DFT results

| crystal | symmetry | case | experiment | theory | result |
|---|---|---|---|---|---|
| monoclinic BaRu(CN)2 | P21/m | - | - | r²SCAN | density 3.85 g/cm³; energy above competing phases 439 meV/atom; cohesive energy 5.71 eV/atom; states at Fermi level 0.18 per eV per atom |
| hexagonal uranium osmium boride UOs3B2 | P6/mmm | - | - | r²SCAN | formation energy -0.40 eV per atom |
| rhombohedral Cr2CCl2 | R-3m | - | - | r²SCAN | largest atomic moment 2.39 μB; magnetisation 0.00 T |
| cubic CO2 | Pa-3 | - | volume 14.82 Å³/atom (150 K, diffraction) | GGA-PBEsol | volume 16.3 Å³ per atom |
| tetragonal calcium manganese arsenide CaMnAs2 | P4/nmm | - | - | r²SCAN | density 4.83 g/cm³; energy above competing phases 24 meV/atom; cohesive energy 3.64 eV/atom; states at Fermi level 0.16 per eV per atom |
| LiMnVO4F | P-1 | - | - | r²SCAN+U | magnetic moment 0.00 μB per atom |
| Ti2Ta3C4S | P-3m1 | - | - | r²SCAN+rVV10 | formation energy -0.95 eV per atom |
| rhombohedral Co-Ni-Cu compound Co2NiCu2 | R-3m | - | - | r²SCAN | magnetic moment 0.00 μB per atom |
| orthorhombic cesium beryllium sulfide Cs2BeS2 | Ibam | - | - | HSEsol | calculated least direct gap 3.88 eV; density 3.95 g/cm³; energy above competing phases 19 meV/atom |
| orthorhombic rubidium yttrium telluride RbY2Te5 | Fmm2 | - | - | r²SCAN+rVV10 | volume 34.5 Å³ per atom |
| Y3IrAl3Si2 | P-62m | - | - | GGA-PBE | formation energy -0.87 eV per atom |
| hexagonal tantalum lead sulfide TaPb7S2 | P-6m2 | - | - | r²SCAN+rVV10 | volume 26.8 Å³ per atom |
| hexagonal Li-Th-Tl compound LiThTl | P63/mmc | - | - | GGA-PBE | magnetic moment 0.00 μB per atom |
| Cs3CoO3(O2) | C2/m | - | - | r²SCAN+U | largest atomic moment 2.84 μB; magnetisation 0.00 T |
| monoclinic ZrMoBr2Cl6 | P2 | u: 5.0, double counting: following, kelvin: 600 | - | PBEsol+DMFT at 600 K with U = 5 eV, paramagnetic | paramagnet's gap by DMFT 0.0 eV; mass enhancement by DMFT 4.0; electronic heat capacity coefficient γ by DMFT, per formula unit 84.6 mJ/(mol K²); paramagnet's largest lasting local moment along one axis by DMFT 1.9 μB; largest instantaneous local moment along one axis by DMFT 2.28 μB |
| orthorhombic europium lutetium copper telluride EuLuCuTe3 | Cmcm | - | - | r²SCAN+rVV10 | calculated least direct gap 0.23 eV |
| LiFeS2 | Pna21 | - | - | r²SCAN | magnetic moment 0.00 μB per atom |
| trigonal SrMnTeO6 | P312 | element: Li | - | derived from the filling of voids (a learned potential's choice of filling) | capacity on filling it with Li 72 mAh/g |
| rhombohedral NaV3(SO4)2(OH)6 | R-3m | - | - | r²SCAN+U | formation energy -1.80 eV per atom |
| zincblende CoO | F-43m | - | CoO (NaCl type, Fm-3m): ordered moment 3.8 μB (for Co, extrapolated to 0 K) | r²SCAN | largest atomic moment 2.28 μB; magnetisation 0.00 T; lead of parallel spins over the best other order -140 meV per magnetic atom |
| orthorhombic Li2TeO4 | Imma | - | Li2TeO4 (P4122): volume 10.82 Å³/atom (diffraction) | r²SCAN+rVV10 | volume 10.7 Å³ per atom |
| orthorhombic thallium gold sulfide TlAuS | Cmcm | - | - | r²SCAN+rVV10 | density 9.21 g/cm³; energy above competing phases 44 meV/atom; cohesive energy 3.35 eV/atom |
| tetragonal rubidium aluminum fluoride RbAlF4 | I4/mcm | - | - | r²SCAN | density 3.81 g/cm³; cohesive energy 4.96 eV/atom |
| tetragonal strontium manganese ruthenium germanide Sr2MnRuGe2 | P4/nmm | - | - | r²SCAN | density 5.59 g/cm³; energy above competing phases 1 meV/atom; cohesive energy 4.03 eV/atom; states at Fermi level 0.15 per eV per atom |
| Y2HfOs6 | R-3m | - | - | GGA-PBE | volume 17.7 Å³ per atom |
| cubic Li-Gd-Sn compound LiGdSn | F-43m | - | - | GGA-PBE | density 6.41 g/cm³; energy above competing phases 187 meV/atom; cohesive energy 3.30 eV/atom; states at Fermi level 0.18 per eV per atom |
| tetragonal uranium ruthenium silicide URu2Si2 | I4/mmm | treated as non-magnetic | - | r²SCAN | magnetic moment 0.00 μB per atom |
| orthorhombic LiYSiO4 | Pnma | - | - | r²SCAN | density 3.73 g/cm³; energy above competing phases 16 meV/atom; cohesive energy 6.36 eV/atom |
| TiAl3-type Pd3In | I4/mmm | - | - | the RPA on formation and cohesion (on PBEsol's orbitals) | cohesive energy by the RPA 3.75 eV per atom |
| cubic BeP2N4 | Fd-3m | - | - | GGA-PBE | calculated least direct gap 3.69 eV |
| MoCoB | P-62m | - | - | r²SCAN | density 8.99 g/cm³; energy above competing phases 79 meV/atom; cohesive energy 5.82 eV/atom; states at Fermi level 0.56 per eV per atom |
| Ta2Zn3Al | R-3m | - | - | r²SCAN | bulk modulus 169 GPa |